First-principles data

Compound  Symmetry  Case  Method  Remark  Volume [Å³ per atom]  experiment
ordered Zn0.6Hg0.4Se  R3m  -  Stillinger-Weber (force field)  -  24.8  -
Ba2ZnO3  Immm  -1% uniaxial strain along [100]  PET-OMat-S (machine-learned potential)  -  18.2  unstrained Ba2ZnO3 (C2/c): volume 17.36 Å³/atom (diffraction)
In2Al2Ga2Te5Se  Cm  +4.5% uniaxial strain along [010]  HSE06+D3  -  32.5  -
Pd8AuGe2  C2/m  -  DFT-r2SCAN  -  15.3  -
Y4SnTe4  C2/m  -  DFT-PBEsol  -  31.3  -
LiGe2As3  Imm2  -  DFT-HSE06  -  23.0  -
H2VO3  C2/c  no spin  r2SCAN+D3(BJ)  doubtful  7.9  -
WPt4  I4/m  -  SevenNet-l3i5 (machine-learned potential)  -  15.5  -
InB4Sb5  Imm2  -  PET-OMat-S (machine-learned potential)  -  21.1  -
Y4SiGeS2  Cmmm  -  DFT-PBEsol  -  22.3  -
ordered Hf0.5Ti0.5Te2  P2/c  -  r2SCAN+D3(BJ)  -  28.9  -
Cs4RhO4  C2/m  -  DFT-r2SCAN  -  24.7  -
Fe2Pd8Ir  C2/m  -  MACE-MPA-0 (machine-learned potential)  -  14.8  -
TaRhCoPt  Pmmm  -1% uniaxial strain along [001]  DFT (LDA)  -  13.4  -
C18H12N4  P-1  at 1 GPa  PET-OMAD-S+D3(BJ) (machine-learned potential)  -  9.5  C18H12N4 (P-1) at ambient pressure: volume 11.19 Å³/atom (295 K, diffraction)
neptunium monosulfide  Pm-3m  -  DFT-PBEsol  -  18.4  -